{"formula": "rock-salt HgS", "sg": "Fm-3m", "xc": "LDA", "incompressibility [GPa]": 92, "measured": "HgS (α (cinnabar), P3121): bulk modulus = 19.4 GPa (298 K)"}
{"formula": "trigonal TiWS2Se2", "sg": "P-3m1, #164", "case": "constrained to the NbWS2Se2 lattice", "xc": "LDA", "DOS near EF (about ±0.4 eV) [states/eV per atom]": 0.304}
{"formula": "orthorhombic C7H13Cl2N", "sg": "P212121, #19", "case": "under an applied pressure of 0.5 GPa", "xc": "r2SCAN+D3(BJ)-ATM", "calculated minimum direct band gap [eV]": 5.465}
{"formula": "trigonal Si3C2Sn", "sg": "P3m1, #156", "case": "(0001) biaxial strain, ε = -0.75%", "xc": "HSE06", "DOS near EF (about ±0.4 eV) [states/eV per atom]": 0.082, "strain energy per atom [meV/atom]": 1.491, "average in-plane stress (σxx + σyy)/2 (tensile > 0) [GPa]": -2.206}
{"formula": "monoclinic C7H5IO2", "sg": "P21, #4", "case": "under an applied pressure of 3 GPa", "xc": "rMGGAC", "remark": "doubtful", "electron effective mass m* [mₑ]": 3.51}
{"formula": "tetragonal FeCo2PtN", "sg": "P4/mmm, #123", "case": "under an applied pressure of 3 GPa", "xc": "PBEsol", "DOS near EF (about ±0.2 eV) [states/eV per atom]": 0.851, "spin polarisation of the electronic states near the Fermi level [%]": -56.87, "maximum local spin moment [μ_B]": 2.554, "magnetocrystalline anisotropy per atom (positive favours an easy axis over an easy plane) [meV/atom]": -0.047, "magnetocrystalline anisotropy energy density (positive for an easy axis) [MJ/m³]": -0.707, "orbital magnetic moment of the most magnetic element [μ_B]": 0.034}
{"formula": "monoclinic C14H24N2NiO15P4", "sg": "C2/c, #15", "xc": "r2SCAN+rVV10", "average volume per atom [Å³ per atom]": 9.2, "measured": "volume = 9.56 Å³/atom (293 K, diffraction)"}
{"formula": "VFe2Pd6", "sg": "Fmmm", "case": "-1% uniaxial strain along [001]", "xc": "PBEsol", "remark": "doubtful", "longest Pd–neighbour distance in the first coordination sphere [Å]": 2.828, "average lateral strain [%]": 0.380}